Simulation summary

Calculations on Cu2HgGeTe4 (space group #42) with r²SCAN yield an a-axis lattice constant of 8.748 angstrom, a length of lattice vector b of 8.752 angstrom, a lattice constant c of 11.99 angstrom, a ρ_calc of 6.590 g cm⁻³ and a mean distance to the closest neighbouring atom of 2.613 angstrom. When Cu2HgGeTe4 (tetragonal, I-42m) is measured, the density is 6.743 g/cm³ (calculated from X-ray cell).
With r²SCAN, we obtain for MnAl12 (space group Im-3) (-0.75% uniaxial strain along [111]) an electronic DOS in a window of about ±0.4 eV centered on the Fermi energy of 0.265 states/eV per atom, an energy relative to the unstrained structure of 0.503 meV/atom and a uniaxial normal stress (compression negative) of -1.423 GPa.
With MS2, we obtain for Ca2VO4 (space group #122) (in the ferromagnetic phase) a net spin moment of 0.1 μB/atom.
With HSE06, we obtain for α-Al4SiC4 ((0001) in-plane biaxial strain of -3%) a theoretical energy band gap of 1.9 eV. Experiment gives unstrained Al4SiC4 (hexagonal wurtzite-type Al4SiC4, P63mc) a band gap of 2.5 eV (phase modulated spectroscopic ellipsometry).